{"formula": "fcc Pt", "case": "uniaxial [110] strain of +4.5%, laterally clamped", "xc": "PBEsol", "mean distance to the nearest neighbour [Å]": 2.770, "shortest distance from Pt to its first shell of neighbours [Å]": 2.770, "longest distance from Pt to its first shell of neighbours [Å]": 2.895}
{"formula": "ScInN2", "sg": "#160", "case": "at p = 5 GPa", "xc": "PBEsol", "hole mass (harmonic mean over directions) [m_e]": 0.957}
{"formula": "LaPd2Pb", "sg": "#123", "xc": "optB88-vdW", "calculated band gap [eV]": 0.00}
{"formula": "RuIrCuAl", "sg": "P4mm", "xc": "r2SCAN", "formation energy [eV per atom]": -0.21}
{"formula": "ScGa2AlN4", "sg": "#111", "xc": "PBE+SOC", "calculated band gap [eV]": 2.62}
{"formula": "RuRhAl2", "sg": "P4/mmm", "xc": "MACE-MPA-0 (machine-learned potential)", "lowest optical phonon at the zone centre (negative if imaginary) [cm⁻¹]": 151.6}
{"formula": "alpha-AlH3", "measured": "AlH3 (Pnnm): volume 9.52 Å³/atom (293 K, diffraction)", "xc": "PET-OMAD-S (machine-learned potential)", "volume [Å³ per atom]": 8.0}
{"formula": "rutile GeO2", "sg": "P42/mnm", "case": "+0.75% biaxial strain in the (001) plane", "measured": "unstrained GeO2 (argutite, P42/mnm): bulk modulus 258 GPa (isothermal)", "xc": "PBEsol", "bulk modulus [GPa]": 214}